Na2H3CO4F (P21/m), -2% biaxial strain in the (010) plane by mBJ => calculated electronic band gap 8.5 eV
zinc platinum fluoride ZnPtF6 (R-3), uniaxial strain ∥ [11-20]: +1%, transverse dimensions constant by WC => calculated electronic band gap 2.1 eV
ordered Ga0.5Al0.5P (P3m1) by revPBE => lowest zone-center optical phonon frequency (negative if imaginary) 92.93 1/cm, mean clamped-ion dielectric constant 9.164, long-wavelength index of refraction (isotropic average) 3.027
CsCu2Cl3 (Cmcm), +4.5% biaxial strain in the (001) plane by SevenNet-l3i5 (machine-learned potential) => total energy per atom referenced to zero strain 4.839 meV/atom, average in-plane stress (tensile positive) 0.609 GPa
ordered Y2Mg0.5Zn0.5Se4 (F-43m) by DFT (PBE) => volume 28 Å^3/atom
tantalum niobium carbide Ta2NbC3 (C2/m) by DFT (PBEsol) => ΔH_f -0.7 eV/atom
NaFeO2 (C2/m), -2% biaxial strain in the (001) plane by r2SCAN meta-GGA => total magnetic moment per atom 0.0 μB per atom [experiment: unstrained NaFeO2 (R-3m): saturation moment per atom = 1.25 μB (in a saturating field, pulsed-field magnetization to 25 T)]
Lu-Hf-Zr compound LuHf2Zr (Pmm2) by DFT (PBEsol) => bulk modulus B_0 91 GPa
Mo3SSe4Te (Cm) by PET-OMAD-S (machine-learned potential) (remark: doubtful: it includes the strain energy of another functional's geometry) => ΔH_f -0.7 eV/atom
ordered Ge0.5Si0.5O2 (F-43m), at the lattice parameters of ZrSiO4 by DFT (PBE) => calculated electronic band gap 1.2 eV
Pb2ZrTiO6 (P4/mmm) by rSCAN => calculated smallest valence-to-conduction band gap at the same k-point 2.686 eV
Be-Al compound BeAl (P-6m2) by revPBE => DOS near E_F (about ±0.2 eV) 0.395 states/eV per atom, Fermi velocity averaged over the Fermi surface 11.50 10⁵ m/s
Pb3GeO4 (Cm), at 3 GPa by vdW-DF-cx => CBM effective mass 0.25 m_0
sodium nitrite (Imm2), +1.6% [010] uniaxial strain by DFT (PBEsol) => calculated electronic band gap 2.4 eV [experiment: unstrained NaNO2 (Imm2): optical gap = 3.22 eV (77 K, optical absorption onset)]
Ge (P43212) by DFT (PBEsol) => v_L (polycrystal) 4.571 km/s, transverse wave speed c_T in a polycrystalline solid 2.830 km/s, Debye temperature Θ_D from the average sound velocity 339.4 K [experiment: Ge (3-layer polytype, Fd-3m): Debye temperature = 360 K (calorimetric, fitted where Cm = half of 3R); Ge (Fd-3m): longitudinal speed of sound = 5400 m/s, transverse speed of sound = 3.18 km/s (298 K, quasi-isotropic)]
rocksalt tantalum monocarbide by DFT-LDA => ΔH_f -0.7 eV/atom [experiment: formation enthalpy = -144 kJ/mol]
Sc2Ge2Te5 (P-3m1) by rev-vdW-DF2 => a 4.169 Å, lattice constant c 17.06 Å, mass per unit volume 5.645 g cm⁻³, average nearest-neighbor distance 2.917 Å
Ruddlesden-Popper Sr2HfO4 (I4/mmm), +0.8% biaxial strain in the (100) plane by DFT (PBE) => total energy per atom referenced to zero strain 1.558 meV/atom, average in-plane stress (tensile positive) 2.198 GPa
Co-Mo-Al compound Co2MoAl (Fm-3m) by DFT (PBE) => DOS near E_F (about ±0.2 eV) 0.780 states/eV per atom, Fermi velocity averaged over the Fermi surface 2.492 10⁵ m/s, spin polarization near E_F 62.53 %, max. atomic spin moment m_s 1.186 Bohr magnetons
Ga3NO3 (R-3m), +1% [11-20] uniaxial strain by DFT (PBE) => volume 11 Å^3/atom
magnesium metatitanate (P4mm) by PBEsol+U => volume 12 Å^3/atom [experiment: MgTiO3 (R-3): volume = 10.25 Å³/atom (diffraction)]
Ta2NbCN2 (P-6m2) by DFT (PBEsol) => calculated electronic band gap 0.0 eV
cesium manganese selenide Cs2MnSe2 (Ibam), at the lattice parameters of Cs2MnTe2 by r2SCANh => total magnetic moment per atom 1.0 μB per atom
lanthanum scandium aluminum oxide La2ScAlO6 (C2/m), -1.5% isotropic strain within the (100) plane by DFT (PBEsol) => volume 12 Å^3/atom